- Au7CaBa12(11-20) surface in No. 148: the study of adsorption in HSE06+D4 (starting from r2SCAN's structures) ΔE_H* (HSE06+D4) -0.58 eV, CO adsorption energy (HSE06+D4) -1.26 eV, difference in adsorption energies (H minus CO) at the HSE06-D4 level 0.68 eV
- luzonite-type Ga3InN4: r2SCAN meta-GGA bulk modulus 179 GPa
- ZrS (zirconium monosulfide) in No. 129: r2SCAN meta-GGA formation energy per atom -1.67 eV per atom
- InPrTe2 in No. 166: r2SCAN+rVV10 (remark: 4f moments left out) net spin moment 0.00 μ_B/atom
- CuPt-ordered Ga2AsP(11-20) surface: r2SCAN meta-GGA ionization energy 5.30 eV
- MgCdSn2P4 in I-4, carriers: holes: HSE06 with spin-orbit coupling where it matters, averaged at 300 K, over all directions average hole effective mass (HSE06) 0.58 mₑ
- V4Sr7Te12O41 in No. 2, Cr on the Te site (Cr(Te)): the study of a defect (r2SCAN, against HSE06's band edges) E_f(defect) at E_F = (E_V + E_C)/2 for the most favorable chemical potentials 1.49 eV
- HgAg2GeSeS3 in No. 8: r2SCAN meta-GGA theoretical density 5.77 g/cm^3, formation energy ΔE_cp relative to the most competing phases 12 meV/atom, energy of cohesion 2.95 eV per atom
- Tl2Te3O7 in No. 2: r2SCAN meta-GGA theoretical density 6.77 g/cm^3, formation energy ΔE_cp relative to the most competing phases -1 meV/atom, energy of cohesion 3.61 eV per atom
- Sc11Ge10 in No. 139: r2SCAN meta-GGA elongation ratio of the Wulff shape 1, flatness of the equilibrium crystal habit 1.12, dominant facet family's share of the equilibrium crystal shape (ECS) area 23 %, surface energy weighted by Wulff facet area fractions 1.265 J m⁻², formation energy of a 5 nm nanoparticle -0.704 eV per atom, Wulff crystal sphericity 0.98
- LaCa3P3 in No. 161: r2SCANh formation energy per atom -1.50 eV per atom
- BaSr7Ti12O32 in Cm: HSE06 hybrid DFT calculated band gap with SOC 4.50 eV, theoretical density 4.39 g/cm^3, formation energy ΔE_cp relative to the most competing phases 38 meV/atom
- CaFe2O4 (calcium ferrite) in No. 63, (131) surface: r2SCAN+U E_surf 1.06 J m⁻²
- CuCo8Hf3(01-12) surface in No. 160: r2SCAN meta-GGA E_surf 2.52 J m⁻²
- HfNi12Ga3 in Im-3m, (110) surface: r2SCAN meta-GGA E_surf 2.27 J m⁻²
- Y5Ge4(100) surface in No. 64: r2SCAN meta-GGA (remark: on (100), C next to Y, H to Ge) energy of dissociatively adsorbed CH4 with adjacent fragments, using the r²SCAN functional -0.41 eV
- ZrNbC2 in R-3m: DFT (PBEsol) net spin moment 0.00 μ_B/atom
- CrSeI in No. 59: HSE06 hybrid DFT calculated minimum direct band gap 1.06 eV
- CuIrZr4(100) surface in No. 97: r2SCAN meta-GGA E_surf 1.91 J m⁻²
- A15 niobium-germanium(211) surface: r2SCAN meta-GGA (remark: on (211), with the saddle 0.64 eV below the gas) r²SCAN barrier height E_b for dissociative chemisorption of gaseous H2O 0.00 eV
- Zr2HfYN4 in No. 160: r2SCAN meta-GGA formation energy per atom -1.96 eV per atom
- Na2AgSb in Cmcm: r2SCAN, from the elastic constants longitudinal sound velocity v_l (polycrystalline average) 3.37 km s⁻¹, transverse elastic wave velocity v_t of the polycrystalline material 1.97 km s⁻¹, Debye temperature θ_D calculated from elastic constants 214 K
- Al3GaO6 in No. 148: HSE06 hybrid DFT calculated minimum direct band gap 7.00 eV; vs measured: Al3GaO6 (alloy, R-3c): band gap = 7.88 eV (film, XPS energy-loss onset)
- SnMgAsP in No. 24: HSE06 hybrid DFT calculated minimum direct band gap 1.67 eV, calculated band gap with SOC 1.62 eV